Simulation summary

Q: What does HSE06@PBE give for KCNSe(010) surface [Pbcm, No. 57] (film 10.0 angstroms in thickness)?
A: The theoretical bandgap is 4.60 eV.

Q: What does vdW-DF-C09 give for the (101) surface of Ta5Rh4Pd [P4/mmm] (5.6 Å film) (remark: doubtful: it includes the strain energy of another functional's geometry)?
A: The surface formation energy is 3.19 J m-2.

Task: estimate the PBEsol+D3(BJ) result for indium gallium aluminum arsenide (In4GaAl2As7) [Cm, No. 8].
Answer: theoretical largest spacing between adjacent energy levels near the Fermi level 0.242 eV and theoretical HOMO-LUMO gap 0.242 eV

Q: What does DFT-HSE06 give for the (110) surface of magnesium nickel nitride (MgNiN) [P4/mmm, No. 123] (film 6.6 angstroms in thickness)?
A: The theoretical bandgap is 0.00 eV.

Q: What does r2SCAN+rVV10 give for the (0001) surface of Au2Cu3 [R-3m] (3.6 Å film)?
A: The surface formation energy is 1.66 J m-2.
In the lab, Cu0.6Au0.4 (alloy) shows a mean surface energy of 0.93 J/m² (1123 K).

Task: estimate the DFT-r2SCAN result for Fe2CoPt5Ni4 intermetallic [P1, No. 1].
Answer: heat of formation -0.16 eV atom⁻¹

Q: What does PET-MAD-S 1.6 (machine-learned potential) give for SrBiCuS2Se [Cmcm, No. 63]?
A: The atomic volume is 24.1 Å^3/atom.

Q: What does DFT-PBEsol give for a neutral arsenic antisite on the selenium site in a sheet of AsSeCl (36-atom supercell)?
A: The vertical height h between the lowest and highest atoms is 3.211 Å, the average outward relaxation of the first-neighbor shell around the defect is -0.133 Å and the maximum host-atom displacement is 0.155 Å.

Task: estimate the DFT-HSE06 result for the (110) surface of indium sulfide (In5S7) [C2/m, No. 12] (film 3.6 angstroms in thickness).
Answer: density of states N(E) averaged over approximately EF ± 0.2 eV 0.387 states/eV per atom

Task: estimate the PET-OMat-S (machine-learned potential) result for the (010) surface of Ti7Nb3 intermetallic [C2/m, No. 12] (film 9.2 angstroms in thickness).
Answer: surface formation energy 1.57 J m-2

Q: What does HISS give for Zr6C2N(100) surface [P4_2/mnm, No. 136] (film 10.8 angstroms in thickness)?
A: The density of states N(E) averaged over approximately EF ± 0.2 eV is 0.448 states/eV per atom.

Task: estimate the DFT-r2SCAN result for Ga6AlBP4Sb4 [Cm].
Answer: atomic volume 23.1 Å^3/atom

Task: estimate the DFT-r2SCAN result for zinc germanium diarsenide [C2, No. 5].
Answer: lattice parameter a 11.36 Å, lattice constant b 11.36 Å and c-axis length 12.54 Å

Task: estimate the N12 result for Li2RaSiS4(100) surface [I-42m, No. 121] (film 9.9 angstroms in thickness) (remark: doubtful: it includes the strain energy of another functional's geometry).
Answer: surface formation energy 0.41 J m-2

Task: estimate the DFT-r2SCAN result for a tungsten atom occupying a tantalum lattice site (next to 3 Mo and 11 Ta) in Ta6Mo intermetallic [R-3m, No. 166] (substituted fraction x = 1/24).
Answer: substitution energy 0.03 eV

Q: What does rev-vdW-DF2 give for a beryllium atom occupying a platinum lattice site in orthorhombic platinum monosilicide (substituted fraction x = 1/16) (remark: doubtful: it includes the strain energy of another functional's geometry)?
A: The substitution energy is 1.95 eV.

Task: estimate the r2SCAN+D3(BJ) result for Pd2AsTe(100) surface [P2_1/c, No. 14] (film 8.1 angstroms in thickness).
Answer: density of states N(E) averaged over approximately EF ± 0.2 eV 0.400 states/eV per atom

Q: What does DFT-r2SCAN give for a neutral hydrogen interstitial defect in Cs2PbCl2At2 [I4/mmm, No. 139] (35-atom supercell)?
A: The maximum host-atom displacement is 0.028 Å.

Task: estimate the DFT-HSE06 result for a (11-20) film of ZnAlPS (about 13 Å thick (on the ordered crystal's own axes)).
Answer: VBM depth below vacuum 6.39 eV

Task: estimate the MS0 result for lanthanum copper oxide (La4CuO7) [C2/m, No. 12] (remark: doubtful: it includes the strain energy of another functional's geometry).
Answer: heat of formation -3.18 eV atom⁻¹

Task: estimate the DFT-HSE06 result for the (001) surface of PdNiSn4 intermetallic [P2_1/c, No. 14] (film 10.2 angstroms in thickness).
Answer: work function 4.22 eV

Task: estimate the DFT-HSE06 result for the (001) surface of calcium iron nitride (Ca3FeN3) [Cmcm, No. 63] (film 5.0 angstroms in thickness) (remark: doubtful: it includes the strain energy of another functional's geometry).
Answer: surface formation energy 0.90 J m-2

Task: estimate the DFT-HSE06 result for the (10-10) surface of HfZr2Co3 intermetallic [P-3m1, No. 164] (film 7.7 angstroms in thickness) (remark: doubtful).
Answer: work function 3.60 eV

Q: What does DFT-r2SCAN give for MgZn3S2Te2 [Pm, No. 6]?
A: The incompressibility is 55 GPa.

Q: What does DFT-HSE06 give for a neutral vacant yttrium site in sodium yttrium thallium chloride (NaYTl2Cl6) [R-3, No. 148] (40-atom supercell)?
A: The theoretical largest spacing between adjacent energy levels near the Fermi level is 2.627 eV, the theoretical HOMO-LUMO gap is 1.283 eV, the net spin magnetic moment per cell is 1 Bohr magnetons and the maximum local spin moment is 0.282 Bohr magnetons.

Task: estimate the DFT-r2SCAN result for α-TeVO4(001) surface [P2_1/c, No. 14] (film 12.1 angstroms in thickness).
Answer: E_vac − E_CBM 4.40 eV

Task: estimate the r2SCAN+D3(BJ)-ATM result for the (101) surface of TiAu2 intermetallic [I4/mmm, No. 139] (film 6.3 angstroms in thickness).
Answer: net magnetization 0.37 Bohr magnetons per atom

Q: What does r2SCAN+rVV10 give for a nanosheet of manganese platinum selenide (MnPt2Se6) [C2/m, No. 12] (2-layer slab)?
A: The average nearest-neighbour interatomic distance is 2.493 Å, the vertical height h between the lowest and highest atoms is 8.637 Å and the mean interlayer distance is 5.882 Å.

Q: What does DFT-HSE06 give for the (100) surface of Mg2LaZn2 [I4/mmm] (4.3 Å film)?
A: The density of states N(E) averaged over approximately EF ± 0.2 eV is 0.824 states/eV per atom.

Q: What does HSEsol give for the (100) surface of stishovite (SiO2) [P42/mnm] (8.4 Å film)?
A: The theoretical bandgap is 6.76 eV.
As measured, bulk SiO2 (P42/mnm) has an optical gap of 8.75 eV (single crystal, 290 K, optical absorption threshold).

Q: What does DFT-r2SCAN give for a germanium atom occupying a phosphorus lattice site in Zn2Sn2PAs3 [C2, No. 5] (substituted fraction x = 1/4)?
A: The substitution energy is 1.20 eV.

Task: estimate the MS-PBEl result for a nanosheet of La2SeF2Cl2 [R-3m, No. 166] (2-layer slab).
Answer: VBM depth below vacuum 6.79 eV